DFT results

We ran DFT (LDA) on a (11-20) slab of trigonal N2 Si1 Zn1 (P3m1) (6.2 Å thick layer) and found that its ionization energy is 5.74 eV. We ran DFT (LDA) on a 2D form of monoclinic ordered Hf0.25Zr0.5Ti0.25Se2 (P2/m) (number of layers: 1) and found that its ionization energy is 5.78 eV. When a (001) slab of Si (5.5 Å thick hydrogen-passivated film) is calculated with DFT (PBE), the ionization energy is 5.40 eV. We ran DFT (LDA) on the (10-10) surface of Mg2CdZn3O6 (P31m) (9.9 Å film) and found that its ionization energy is 5.84 eV. We ran PBE+D3(BJ) on a (010) slab of α′-Ga2S3 (Cc) (13.1 Å thick layer) and found that its ionization energy is 6.00 eV. When a (11-20) slab of trigonal lithium hafnium fluoride Li2HfF6 (P-31m) (10.1 Å thick layer) is calculated with DFT (PBEsol), the ionization energy is 7.60 eV. We ran DFT (PBEsol) on a (010) slab of monoclinic ordered In0.4Ga0.2Al0.4As (Cm) (4.1 Å thick layer) and found that its ionization energy is 5.35 eV. When a (010) slab of orthorhombic silver copper sulfide AgCuS (Cmcm) (3.4 Å thick layer) is calculated with PBE+D3(BJ), the ionization energy is 5.24 eV. When a (11-20) slab of rhombohedral ordered Mg0.5Cd0.5S0.5Se0.5 (R3m) (8.3 Å thick layer) is calculated with LAK, the ionization energy is 6.57 eV. We ran DFT (PBEsol) on a (010) slab of orthorhombic aluminum gallium arsenide Al2GaAs3 (Imm2) (18.3 Å thick layer) and found that its ionization energy is 5.16 eV. When a (11-20) slab of trigonal ordered Cd0.5Hg0.5Se0.5Te0.5 (P3m1) (4.5 Å thick layer) is calculated with DFT (PBE), the ionization energy is 5.36 eV. We ran DFT (PBEsol) on the (11-20) surface of wurtzite GaSb (P63mc) (10.8 Å film) and found that its ionization energy is 4.73 eV. As measured, GaSb (F-43m) has an ionisation energy of 4.91 eV. We ran vdW-DF-cx on a sheet of PdPtSe2S2 (P-1) (2 layers) and found that its ionization energy is 5.33 eV. We ran HSE06@PBE on neutral antisite antimony on the bismuth sublattice (SbBi) (site 1 of 2) in a sheet of Bi2 In1 Sb1 Te6 (20-atom supercell) (remark: doubtful) and found that its ionization energy is 5.39 eV. When the (11-20) surface of SiGe (R-3m) (9.9 Å film, hydrogen-capped) is calculated with DFT (PBE), the ionization energy is 4.57 eV. We ran PBEsol+D3(BJ) on a (110) slab of indium phosphide InP (8.3 Å thick layer) and found that its ionization energy is 5.25 eV. In experiments on it, the ionisation energy is 5.68 eV (single crystal, (110) face, photoelectric threshold). We ran DFT (LDA) on a (001)-oriented slab of O4 Si1 Zr1 (thickness ~8 Å, Se replacing the outermost O atoms) and found that its ionization energy is 4.86 eV. When a 2D form of orthorhombic Sb2Se3 (number of layers: 1) is calculated with TPSS, the ionization energy is 5.24 eV. Experiment gives Sb2Se3 (orthorhombic, Pbnm setting, Pnma) an ionisation energy of 5.13 eV ((100) face, XPS valence band edge and secondary electron cut-off). We ran PBE+D3 on a (100) slab of orthorhombic indium gallium arsenide In2GaAs3 (Imm2) (8.4 Å thick layer) and found that its ionization energy is 4.88 eV. We ran DFT (LDA) on a (100) slab of monoclinic Se1 Te5 (C2) (11.7 Å thick layer) and found that its ionization energy is 5.21 eV. When a (100) slab of tetragonal La1 Nb1 O8 Si2 (I-4m2) (3.5 Å thick layer) is calculated with DFT (PBE), the ionization energy is 6.66 eV. We ran DFT (PBEsol) on a (11-20) slab of trigonal ordered Hg0.5Zn0.5S (P3m1) (3.9 Å thick layer) and found that its ionization energy is 6.07 eV. We ran WC on a 2D form of Br2 Cd1 Cl2 Mn1 and found that its ionization energy is 6.09 eV. We ran DFT (r2SCAN) on the (010) surface of ZrTiS4 (P21/m) (5.5 Å film) and found that its ionization energy is 6.35 eV. We ran RPBE on the (010) surface of InGaAlAs3 (Imm2) (8.3 Å film) and found that its ionization energy is 4.94 eV. We ran DFT (PBEsol) on a (010) slab of monoclinic ordered Ga0.75Al0.25P0.5As0.5 (Cm) (7.9 Å thick layer) and found that its ionization energy is 5.26 eV. We ran DFT (PBE) on the (100) surface of ZrO2 (Pca21) (10.5 Å film) and found that its ionization energy is 7.30 eV. When a 2D form of rhombohedral ordered InTe0.5Se0.5 (R3m) (3 ML) is calculated with PBE+D4 (remark: doubtful), the ionization energy is 4.82 eV. When a 2D form of monoclinic ordered Hf0.5Zr0.5Se2 (C2/m) (number of layers: 1) is calculated with DFT (LDA), the ionization energy is 5.74 eV. When a 2D form of rhombohedral In1 Sb1 Se3 (R3m) (2 ML) is calculated with r²SCAN+D3(BJ) (remark: doubtful), the ionization energy is 6.03 eV. We ran DFT (LDA) on a (11-20) slab of rhombohedral lithium silver chloride LiAgCl2 (R3m) (6.0 Å thick layer) and found that its ionization energy is 6.66 eV. When the (11-20) surface of MgGeN2 (P3m1) (8.0 Å film) is calculated with HSE06@PBE, the ionization energy is 5.81 eV.